First-principles data

## Au3InBi (P21/c)
r2SCAN+rVV10 results
V/N: 22.2 Å^3/atom

## SmPtGe (Pnma, No. 62)
r2SCAN results
volumetric mass density: 11.48 g/cm³
decomposition energy ΔEd (compound minus competing phases): 16 meV per atom
D(EF): 0.46 per eV per atom

## Li3SrAlS4 (P2_1/m, No. 11)
PBEsol ΔSCF, scaled to measurement results
estimated energy of the first Ce³⁺ 4f–5d absorption band: 2.98 eV

## orthorhombic gadolinium aluminate
r2SCAN results
V/N: 10.4 Å^3/atom
experiment: volume 10.38 Å³/atom (295 K, diffraction)

## Li11Ta3O12F2 (P1, No. 1)
HSE06 results
calculated smallest direct gap: 5.78 eV

## Al4GeAs2I2 (I-4m2, No. 119)
r2SCAN+rVV10 results
V/N: 27.7 Å^3/atom

## Th5Pb4 (P63/mcm), (10-10) surface
the study of a molecule's splitting in DFT (r2SCAN, on a path from the gas that only a learned potential relaxed) results
remark: on (10−10)
Ea(H2(g) dissociative adsorption, r2SCAN): 0.00 eV

## NaCl-type zirconium monosulfide
PBE results
V/N: 17.9 Å^3/atom
experiment: ZrS (P4/nmm): volume 19.88 Å³/atom (diffraction)